HfGeO4 (I41/a): calculated and measured properties

Volume
- calculated, DFT-LDA: 10.01 Å³/atom
- calculated, HISS: 10.19 Å³/atom
- calculated, r2SCAN+D4: 10.27 Å³/atom
- calculated, SevenNet-0 (machine-learned potential): 10.53 Å³/atom
- calculated, optB88-vdW: 10.52 Å³/atom
- calculated, rev-vdW-DF2: 10.44 Å³/atom
- calculated, AM05: 10.27 Å³/atom
- calculated, r2SCAN+D3(BJ)-ATM: 10.28 Å³/atom
- calculated, r2SCANh: 10.26 Å³/atom
- calculated, HSE06 hybrid DFT: 10.31 Å³/atom
- calculated, DFT (PBEsol): 10.2 Å³/atom
- calculated, PET-OMat-S+D3(BJ) (machine-learned potential): 10.38 Å³/atom
- calculated, DFT (PBE): 10.63 Å³/atom
- calculated, CHGNet 0.3.0 (machine-learned potential): 10.57 Å³/atom
- measured: 10.34 Å³/atom (diffraction)

Bulk modulus
- calculated, DFT (PBEsol): 231 GPa
- calculated, DFT (PBE): 210 GPa
- calculated, revPBE: 198 GPa
- calculated, r2SCAN+D4: 242 GPa
- calculated, DFT-LDA: 250 GPa
- calculated, RPBE: 193 GPa
- calculated, HSEsol: 253 GPa
- calculated, PBEsol, Reuss's bound at 300 K, on the crystal relaxed again in that: 221 GPa
- calculated, optB86b-vdW: 229 GPa
- calculated, revTPSS: 234 GPa
- calculated, HSE06 hybrid DFT: 238 GPa
- calculated, vdW-DF3-opt2: 229 GPa
- calculated, B3LYP: 223 GPa
- calculated, AM05: 232 GPa
- measured: 242 GPa

Lattice constant c
- calculated, DFT (PBE): 10.62 Å
- calculated, PBE0: 10.51 Å
- calculated, optB88-vdW: 10.58 Å
- calculated, r2SCAN0: 10.45 Å
- calculated, optB86b-vdW: 10.53 Å
- calculated, DFT (PBEsol): 10.48 Å
- calculated, HSE06+D3: 10.42 Å
- calculated, vdW-DF-cx: 10.49 Å
- calculated, LAK: 10.62 Å
- calculated, RPBE: 10.76 Å
- calculated, B3LYP: 10.63 Å
- calculated, r2SCAN meta-GGA: 10.5 Å
- calculated, HSEsol: 10.41 Å
- calculated, HSE06 hybrid DFT: 10.51 Å
- measured: 10.5 Å (scheelite, X-ray diffraction)